| Crystal | Space group | Method | Mean atomic volume [Å3/atom] | observed |
|---|---|---|---|---|
| AlB2-type TaB2 | P6/mmm | r2SCAN+D4 | 9.1 | volume = 8.93 Å³/atom (diffraction) |
| cubic Sb2O3 | Fd-3m | revPBE+D3 | 16.9 | volume = 17.34 Å³/atom (diffraction) |
| RuSe2 | Pa-3 | PBEsol | 17.3 | volume = 17.42 Å³/atom (diffraction) |
| monoclinic Ti6Na2O13 | C2/m | PBE+D3 | 12.2 | volume = 12.20 Å³/atom (diffraction) |
| orthorhombic BiSeI | Pnma | revTPSS | 33.1 | volume = 32.34 Å³/atom (293 K, diffraction) |
| jeppeite (Ti6K2O13) | - | PBE0 | 12.6 | volume = 12.73 Å³/atom (diffraction) |
| PbBrF | P4/nmm | PBE0 | 22.9 | volume = 22.10 Å³/atom (diffraction) |
| LiBa4Ga5Se12 | P-421c | vdW-DF-cx | 27.3 | volume = 27.35 Å³/atom (93 K, diffraction) |
| tetragonal La5Si3 | I4/mcm | vdW-DF-cx | 26.8 | volume = 28.05 Å³/atom (diffraction) |
| AuCu3-type In3Yb | - | r2SCAN | 24.4 | volume = 24.51 Å³/atom (diffraction) |
| monoclinic Hg3Tl2Se4 | C2/c | r2SCAN+D4 | 28.4 | volume = 27.26 Å³/atom (293 K, diffraction) |
| CdSb-type ZnAs | - | AM05 | 19.1 | volume = 19.46 Å³/atom (100 K, diffraction) |
| half-Heusler HfPdSn | F-43m | revPBE+D3 | 20.6 | volume = 20.83 Å³/atom (diffraction) |
| alpha-BeH2 | Ibam | r2SCAN+D4 | 7.6 | volume = 8.09 Å³/atom (diffraction) |
| beta-HfB2O5 | - | r2SCAN+D3 | 8.4 | - |
| half-Heusler NiMnSb | F-43m | r2SCANh | 17.1 | volume = 17.35 Å³/atom (diffraction) |
| orthorhombic CdEuGeS4 | Ama2 | HSE06 | 24.7 | - |
| BeAl6O10 | P21/c | PBE+D3 | 8.8 | - |
| cubic InZrPd2 | Fm-3m | LAK | 18.9 | - |
| tetragonal LaC2 | I4/mmm | PBEsol | 16.5 | volume = 16.95 Å³/atom (diffraction) |
| monoclinic Rb2Zn3Se4O12 | P21/c | vdW-DF3-opt2 | 17.2 | volume = 17.32 Å³/atom (293 K, diffraction) |
| monoclinic Sn2P2Se6 | P21/c | HSE06 | 27.1 | volume = 25.23 Å³/atom (diffraction) |
| NbNi3 | Pmmn | OFR2 | 11.9 | volume = 12.32 Å³/atom (diffraction) |
| L12 FePd3 | Pm-3m | PBE0 | 14.5 | - |
| orthorhombic MgCs2Ge3Se8 | P212121 | r2SCAN0 | 32.6 | volume = 30.95 Å³/atom (293 K, diffraction) |
| rhombohedral Bi | - | optB86b-vdW | 35.4 | volume = 35.39 Å³/atom (diffraction) |
| hexagonal YSi2 | - | BEEF-vdW | 19.0 | volume = 17.53 Å³/atom (diffraction) |
| Sr2YNbO6 | P21/c | r2SCANh | 14.0 | volume = 14.05 Å³/atom (293 K, diffraction) |
| C1b SnPtMn | - | r2SCAN0 | 20.2 | volume = 20.48 Å³/atom (diffraction) |
| theta-Al13Fe4 | C2/m | vdW-DF-cx | 14.2 | - |
| tetragonal spinel Mn3O4 | - | PBE+U | 11.8 | volume = 11.16 Å³/atom (diffraction) |
| Cu3SbSe4 | I-42m | r2SCAN+D3 | 22.2 | volume = 22.59 Å³/atom (diffraction) |